Calculated properties

cubic spinel trigermanium tetranitride, ε_biax = -2.4% in the (110) plane, all other strains zero / HSE06 / theoretical energy band gap: 3.4 eV
Ga4AlB3P8 in Pmm2, no. 25 / r2SCAN+D4 (remark: doubtful: it includes the strain energy of another functional's geometry) / formation energy from the elements: -0.3 eV per atom
intermetallic Nb3Ru5Ni4 in Pmmm, no. 47, (100) in-plane biaxial strain of -2% / HSE06 / cell volume per atom: 13 Å³/atom
rock-salt cadmium monoxide, under uniaxial strain of -3% in the [001] direction / HSE06 / cell volume per atom: 13 Å³/atom; vs experimental value: unstrained CdO (Fm-3m): volume 12.94 Å³/atom (diffraction)